First-principles data

Task: estimate the HSE12 result for a (110)-oriented CoLaP2Pd surface in #129 (4.1-Å-thick slab).
Answer: IP 3.5 eV

Task: estimate the HSE06+D3(BJ) result for a sheet of ZrTiS2Se2 in P2/m (2 layers) (remark: doubtful: this k-mesh is coarse for a metal).
Answer: IP 6.0 eV

Q: What does GGA-PBEsol give for a (100)-oriented AlBiO3 surface in #62 (8.1-Å-thick slab)?
A: The IP is 5.6 eV.

Q: What does r²SCAN give for the (100) surface of KH2NiPO5 in Pmn21 (5.5 Å film)?
A: The IP is 5.4 eV.

Task: estimate the vdW-DF2 result for a (100)-oriented GePb4Te5 surface in #79 (15.0-Å-thick slab).
Answer: IP 5.0 eV

Task: estimate the r²SCAN result for a slab model of the (001) surface of O3SiV (~10 Å thick, indexed on the ordered crystal's axes, outermost O replaced by S).
Answer: IP 4.1 eV

Task: estimate the GGA-PBEsol result for a (100)-oriented zirconium diselenide surface in #29 (10.0-Å-thick slab).
Answer: IP 4.1 eV
In the lab, ZrSe2 (P-3m1) shows an ionisation energy of 6.12 eV (single crystal, (001) face, photoemission).

Task: estimate the BLYP result for the (100) surface of MgCdSSe in Pmn21 (6.2 Å film).
Answer: IP 5.7 eV

Q: What does LDA give for a (100)-oriented AsRuSe surface in #4 (11.2-Å-thick slab)?
A: The IP is 5.3 eV.

Task: estimate the r²SCAN result for a (101)-oriented La3N6Ta2 surface in #139 (7.9-Å-thick slab).
Answer: IP 2.3 eV

Q: What does N12 give for a 2D slab of Br2CdI2Pb in #12 (layer number N = 1)?
A: The IP is 6.2 eV.

Q: What does GGA-PBEsol give for a (100)-oriented Ag2GeHgSe4 surface in #121 (14.7-Å-thick slab)?
A: The IP is 5.8 eV.